ZrSiC<sub>2</sub> (space group No. 156)
functional: DFT (PBEsol)
mean atomic volume: 13.2 Å3/atom

ZrTi<sub>3</sub>NbN<sub>5</sub> (space group No. 107), under biaxial strain of -1.5% in the (001) plane
functional: DFT (PBE)
mean atomic volume: 10.2 Å3/atom

CdSiCSe (space group No. 156)
functional: DFT (PBEsol)
mean atomic volume: 19.6 Å3/atom

NbWAl10 (space group P312)
functional: MACE-MPA-0 (machine-learned potential)
mean atomic volume: 15.4 Å3/atom

ordered Ge<sub>0.25</sub>Si<sub>0.75</sub>O<sub>2</sub> (space group No. 10)
functional: rigid-ion Morse (force field)
mean atomic volume: 8.6 Å3/atom

Sr2IrO2S2 (space group I4/mmm)
functional: DFT (PBE)
mean atomic volume: 18.1 Å3/atom

NiAl<sub>7</sub> (space group No. 139), under biaxial strain of +2.4% in the (001) plane
functional: DFT (PBEsol)
mean atomic volume: 15.5 Å3/atom

Hf<sub>3</sub>NbO<sub>8</sub> (space group No. 25)
functional: DFT (PBEsol)
mean atomic volume: 10.7 Å3/atom

ordered AlP<sub>0.75</sub>As<sub>0.25</sub> (space group No. 38)
functional: DFT (r2SCAN)
mean atomic volume: 21.1 Å3/atom

CdZn4Te5 (space group I-4m2)
functional: DFT (LDA)
mean atomic volume: 28.9 Å3/atom

cassiterite (SnO<sub>2</sub>), under biaxial strain of -2% in the (001) plane
functional: DFT (PBE)
mean atomic volume: 12.3 Å3/atom
experiment: unstrained SnO2 (P42/mnm): volume 11.97 Å³/atom (diffraction)

Sr2TiHfO6 (space group P4/mmm)
functional: DFT (PBEsol)
mean atomic volume: 12.8 Å3/atom